Simulation summary

When BHf₂ (R3m) is calculated with r2SCAN+SOC, the cell volume per atom is 16.2 Å³ per atom.
We ran GGA-PBEsol on EuNaS₂ (R3̄m) and found that its magnetic moment per atom is 1.50 Bohr magnetons per atom.
We ran rev-vdW-DF2 on Pt₅RhY₂Zr₄ (I4/mmm) (remark: doubtful: it includes the strain energy of another functional's geometry) and found that its ΔHf is -1.03 eV/atom.
When In3Ga2P2Sb3 (C2) (+0.8% biaxial strain in the (010) plane) is calculated with evGW@r2SCAN, the calculated bandgap energy is 0.84 eV.
We ran PET-OMat-S (machine-learned potential) on InMg₂NbRh₄ (P4/mmm) and found that its ΔHf is -0.54 eV/atom.
When AlAs₅Ga₂La₂ (I4̄m2) (on the lattice of In2Ga2AlAs5) is calculated with DFT-LDA, the average DOS within approximately ±0.2 eV of the Fermi level is 0.094 states/eV per atom.
When NiLa3O (Pm-3m) is calculated with HSE, the calculated bandgap energy is 0.00 eV.
Experimentally, Sr2ZnWO6 (Fm-3m) has a volume of 12.59 Å³/atom (diffraction). When tetragonal double perovskite strontium zinc tungstate is calculated with DFT-LDA, the cell volume per atom is 11.9 Å³ per atom.
When Hf₂N₃Ru (I4/mmm) is calculated with SevenNet-l3i5 (machine-learned potential), the bulk modulus B is 309 GPa.
When FeNiPt (I4mm) (+2.4% biaxial strain in the (110) plane, other dimensions held) is calculated with r²SCAN, the average nearest-neighbor distance ⟨dNN⟩ is 2.574 angstrom, the minimum distance from Fe to its nearest neighbors is 2.524 angstrom and the longest Fe bond length in the first coordination shell is 2.721 angstrom.
When F₄O₂Rb₂Te (I4/m) (-2.4% uniaxial strain along [001]) is calculated with GGA-PBEsol, the static εr is 5.6.
When HSeTl (P1̄) is calculated with r2SCAN+D3(BJ)+SOC, the average electron effective mass is 0.23 m_0.
When AgBr₆NaSn₂ (R3) is calculated with SevenNet-0 (machine-learned potential), the Voigt–Reuss–Hill shear modulus is 2.35 GPa, the Young's modulus E in the Hill approximation is 6.27 GPa, the single-crystal elastic constant C11 is 9.58 GPa, the single-crystal elastic constant C12 is 5.22 GPa, the single-crystal elastic constant C13 is 3.77 GPa and the single-crystal elastic constant C33 is 11.23 GPa.
When YBiV2O8 (I-4m2) is calculated with HSE (remark: doubtful: it includes the strain energy of another functional's geometry), the formation energy referenced to the I41/amd phases of BiVO₄ and YVO₄ is 5.1 meV per atom.
When LaRh3Al2 (P6/mmm) (on the lattice of LaAg3Al2) is calculated with GAM (remark: doubtful), the average DOS within approximately ±0.2 eV of the Fermi level is 0.942 states/eV per atom.
We ran r²SCAN on B₄VZr₂ (Immm) (+2.4% biaxial strain in the (001) plane) and found that its longest B bond length in the first coordination shell is 1.814 angstrom and its strain component in the direction normal to (001) is -1.762 %.
When In3Ga2As4Sb (R3m) (at 3 GPa) is calculated with PET-OMAD-S (machine-learned potential) (remark: without LO-TO splitting), the highest Γ-point phonon frequency is 265 1/cm.
We ran DSH on GaIn₃N₆Sc₂ (P3m1) and found that its calculated bandgap energy is 2.57 eV.
We ran r²SCAN on V5Cr (P4/mmm) and found that its average DOS within approximately ±0.2 eV of the Fermi level is 1.466 states/eV per atom.
We ran HSE on ordered In₀.₄Ga₀.₆Sb (I4̄m2) and found that its cell volume per atom is 31.3 Å³ per atom.
When Ag₅Pt (P4/mmm) is calculated with r²SCAN, the average DOS within approximately ±0.2 eV of the Fermi level is 0.310 states/eV per atom, the ħω_p (directional average) is 7.452 eV, the Drude plasma frequency for light polarized in the basal plane is 7.748 eV, the intraband plasma energy for polarisation parallel to the c axis is 6.822 eV, the directionally averaged resistivity–mean free path product is 9.992 10⁻¹⁶ Ω m² and the in-plane ρ0 × λ (⊥ c) is 8.961 10⁻¹⁶ Ω m².
We ran GGA-PBEsol on Li₂CO₃ (lithium carbonate) (P6₃/mcm) and found that its lowest optical phonon frequency at Γ (imaginary shown as negative) is 147.9 1/cm.
When N₆NbTi₂W₃ (R3) is calculated with r²SCAN, the volumetric mass density is 11.40 g/cm³, the average nearest-neighbor distance ⟨dNN⟩ is 2.149 angstrom, the cell length a is 4.936 angstrom, the unit cell dimension c is 17.06 angstrom and the W-site bond length averaged over the 6 nearest neighbours is 2.174 angstrom.
We ran B1WC on AuBrCs₂ (R3̄m) and found that its calculated minimum direct band gap is 4.014 eV.
We ran PET-OMat-S (machine-learned potential) on AlLaMgPb₂ (P3m1) and found that its ΔHf is -0.22 eV/atom.
When BaPb2MgO (P4/mmm) is calculated with r²SCAN, the lowest optical phonon frequency at Γ (imaginary shown as negative) is -153.3 1/cm.
When CsKTl2O2 (Cm) is calculated with HSE, the calculated bandgap energy is 2.04 eV.
When WRuNi2 (I-4m2) is calculated with HSE, the average DOS within approximately ±0.2 eV of the Fermi level is 0.476 states/eV per atom, the average band velocity magnitude at EF is 4.868 10⁵ m/s, the Voigt–Reuss–Hill shear modulus is 120.6 GPa, the Young's modulus E in the Hill approximation is 318.7 GPa, the single-crystal elastic constant C11 is 381.2 GPa and the single-crystal elastic constant C12 is 243.3 GPa.
When Al₂C₄Ti₃V₃ (P3̄m1) is calculated with GGA-PBEsol, the ΔHf is -0.71 eV/atom.
When Cu₆NiPt (P4/mmm) is calculated with GGA-PBEsol, the ρ(300 K) is 3.6 μΩ-cm.
When L21 AlFe₂Ta (at 16 GPa) is calculated with TASK, the calculated minimum direct band gap is 0.759 eV.
When K4H4TeS3 (P1) is calculated with GGA-PBEsol, the average distance between each S atom and its closest neighbour is 2.258 angstrom.